First-principles data

crystal	space group	case	functional	remark	volume [Å³ per atom]	measured
Hf4Ru5Ga	P4/mmm, no. 123	-	vdW-DF3-opt1	-	16.0	-
sigma-Ta2Al	P42/mnm, no. 136	(001) biaxial strain, ε = -2.4%	DFT-PBEsol	-	16.2	-
MnCo2InN	P4/mmm, no. 123	-	DFT-PBEsol	-	11.2	-
W3MoO12	Pmm2, no. 25	-	DFT-PBEsol	-	13.9	-
Pt2B	Pnnm, no. 58	at 8 gigapascals	PET-OMat-S (machine-learned potential)	-	12.9	-
Al2NP	Pmma, no. 51	-	rev-vdW-DF2	-	14.5	-
KAg2PCl6	R3, no. 146	(0001) biaxial strain, ε = +2%	DFT-PBEsol	-	27.0	-
Co3AgAu2Sb6	R-3, no. 148	-	r2SCAN+rVV10	-	19.6	-
Pd3Co2In2	C2/m, no. 12	-	DFT-PBEsol	-	14.9	-
ZrSe3	Cmcm, no. 63	(010) biaxial strain, ε = -1%	rev-vdW-DF2	-	23.7	unstrained ZrSe3 (P21/m): volume 23.89 Å³/atom (diffraction)
Nb2CoIrPd8	P-4m2	-	SevenNet-l3i5 (machine-learned potential)	-	16.0	-
Ag4AlGa3S8	C2, no. 5	-	DFT-PBEsol	-	20.9	-
WSSe	P-6m2, no. 187	(0001) biaxial strain, ε = +1%	GFN1-xTB (tight binding)	doubtful: it relaxed to a cell whose proportions differ from the given one's by over 8%	18.2	-
AuCuIn2Se2Te2	C2	-	DFT (r2SCAN)	-	28.9	-
Ca2ZnO3	P-3m1, no. 164	-	rigid-ion Morse (force field)	-	12.1	-
CdCrRh2	P4/mmm, no. 123	-	r2SCAN-L	-	14.7	-